Computed values

r2SCAN predicts that Ba2INi2 in R-3m, rhombohedral has an atomic volume of 30 Å^3/atom.
As measured, BiClO3Se (Pna21) has a volume of 18.27 Å³/atom (diffraction). r2SCAN+rVV10 predicts that α-BiClO3Se has an atomic volume of 18 Å^3/atom.
r2SCAN+U gives Ag2CuCoO4 in P2/m an atomic volume of 11 Å^3/atom.
HSEsol predicts that ordered ZnSe0.25S0.75 in Pmn2_1, orthorhombic has an atomic volume of 20 Å^3/atom.
r2SCAN predicts that Mn3B in Cmcm has an atomic volume of 11 Å^3/atom.
r2SCAN+rVV10 gives Sc5Sb4S in R-3m an atomic volume of 24 Å^3/atom.
In experiments on Mn5O13Sr5 (P4/m), the volume is 12.29 Å³/atom (293 K, diffraction). r2SCAN gives Mn5O13Sr5 in P4/m, tetragonal an atomic volume of 12 Å^3/atom.
r2SCAN+rVV10 predicts that Ag7STe3 in R3m, rhombohedral has an atomic volume of 23 Å^3/atom.